crystal	space group	case	functional	result	measured
DyBi2O4Br	P4/mmm	-	r2SCAN+rVV10	average volume per atom 17.1 Å³ per atom	volume = 17.17 Å³/atom (diffraction)
AgOF(001)	P-1	-	DFT-r2SCAN	surface energy σ 0.09 J m⁻²	-
Cs3O	P63/mcm	-	rev-vdW-DF2	average volume per atom 57.6 Å³ per atom	-
CsLi6NbO6	R-3m	-	DFT-HSE06	average volume per atom 10.5 Å³ per atom	-
NpIn3	Pm-3m	-	DFT-r2SCAN	mass density 9.68 g/cm3; decomposition energy (negative if stable) -64 meV per atom	-
CaPdBi	Pnma	-	r2SCAN+rVV10	a* minus b* in the CIE L*a*b* colour space 2.0	-
Nb2Cu	Fmmm	-	DFT-r2SCAN	formation enthalpy 0.03 eV atom⁻¹	-
ZrGeSi	Cmcm	-	DFT-r2SCAN	Drude plasma frequency for E ∥ a 4.14 eV; plasma energy along the b direction 2.43 eV; plasma energy along the c direction 4.39 eV	-
langasite-type Sr3Ga3TaSi2O14(02-21)	-	-	DFT-r2SCAN	surface energy σ 1.23 J m⁻²	-
Ho3Cu4Sn4	Immm	-	DFT-r2SCAN	average volume per atom 20.2 Å³ per atom	-
TaPt3(021)	Pmmn	-	DFT-r2SCAN	surface energy σ 2.21 J m⁻²	-
9R-BaMnO3	-	-	r2SCAN+U	maximum local magnetic moment 2.57 μB; saturation magnetisation μ_0M_s 0.00 T; energetic preference for ferromagnetism over the lowest-lying alternative ordering -64 meV per magnetic atom	BaMnO3 (P63/mmc): ordered moment = 1.31 μB (for Mn, 1.7 K, neutron powder diffraction)
MnCoGa	P-3m1	(11-20) surface	DFT-r2SCAN	surface energy σ 1.76 J m⁻²	-
MgCd2Te3	Cc	-	DFT-r2SCAN	highest principal lattice thermal conductivity (LTC) at room temperature from an r2SCAN phonon BTE calculation 4.15 W/m-K	-
MgHgTe2	R3m	-	DFT-r2SCAN	r2SCAN-BTE κl ∥ a at room temperature 2.04 W/m-K; lattice thermal conductivity along the b axis at room temperature (BTE, r2SCAN) 2.04 W/m-K; lattice thermal conductivity κL in the c direction at room temperature from the phonon BTE with the r2SCAN functional 1.33 W/m-K; phonon mean-free-path at a normalised accumulated thermal conductivity of 0.5 at room temperature (Peierls–Boltzmann equation, r²SCAN) 23.3 nm; isotopically pure average lattice thermal conductivity at room temperature (r2SCAN, BTE) 1.82 W/m-K; r2SCAN BTE 4ph share of heat-carrying phonon scattering at room temperature 31.0 %	-
W17O47	P2/m	-	DFT-r2SCAN	shear modulus μ 92 GPa; Young's modulus 236 GPa	-
Nb2Ru3Zn	P-3m1	-	DFT-r2SCAN	total magnetic moment per atom 0.00 Bohr magnetons per atom	-
Ni7ZnAs2	I4/mmm	-	DFT-r2SCAN	formation enthalpy -0.17 eV atom⁻¹	-
BaY2O4	Pnma	-	DFT-HSE06	low-frequency dielectric constant 18.1	-
ZrNbSi(001)	I4/mmm	-	DFT-r2SCAN	WF 3.00 eV	-
Sr2PdIn3	Cm	temperature: 800	PET-MAD, by classical dynamics	mean linear thermal expansion coefficient from 300 to 800 K by molecular dynamics with a universal interatomic potential 22.7 ppm/K	-
Co2VGe	Fm-3m	-	phonons alone in PBEsol, with the spins held in order, at 300 K	electron mean free path due to electron-phonon scattering at room temperature 1.3 nm; ρph(300 K) 98.66 μΩ-cm	-
Ti4MoRe5	P4/mmm	-	DFT-r2SCAN	shear modulus μ 102 GPa; Young's modulus 270 GPa	-
alpha-Sr2V2O7	P-1	-	DFT-r2SCAN	average volume per atom 14.5 Å³ per atom	Sr2V2O7 (P41): volume = 14.50 Å³/atom (diffraction)